First-principles data

compound & space group & theory & bulk modulus K [GPa] & experiment \\
\hline
Mg$_{3}$Ni$_{2}$Rh & P$\bar{3}$m1 & r2SCAN & 109 & - \\
ε-bismuth trioxide & Pccn & r2SCAN & 28 & Bi2O3 (alpha, monoclinic, P21/c): bulk modulus 85.4 GPa (powder, 300 K, high-pressure synchrotron XRD) \\
Ta$_{5}$NbRu$_{6}$ & Immm & r2SCAN & 265 & - \\
SbS$_{8}$Cl$_{3}$ & P$\bar{1}$ & r²SCAN+rVV10 & 11 & - \\
Hf$_{2}$GaN & R3m & r2SCAN & 168 & - \\
GdFe$_{6}$Sn$_{6}$ & Cmcm & r2SCAN & 101 & - \\
Ti$_{2}$Co$_{2}$Sn & R$\bar{3}$m & r2SCAN & 137 & - \\
La$_{2}$Ir$_{4}$CuSb$_{3}$ & P$\bar{4}$m2 & r2SCAN & 148 & - \\
Y$_{3}$PdGa$_{5}$ & P$\bar{6}$2m & r2SCAN & 92 & - \\
CaRhGe$_{3}$ & I4mm & r2SCAN & 93 & - \\
Sc$_{2}$MgPd$_{4}$Al & P4/mmm & r2SCAN & 125 & - \\
Mg$_{4}$AgIn$_{2}$ & Cmmm & r2SCAN & 46 & - \\
Nb2V3Pt & P63/mmc & r2SCAN & 220 & - \\
Sc4Ni2Al & P63/mmc & r2SCAN & 88 & - \\
ZrNi$_{4}$Zn & F$\bar{4}$3m & r2SCAN & 188 & - \\
Mg$_{2}$VWO$_{6}$ & P1 & r²SCAN+U & 189 & - \\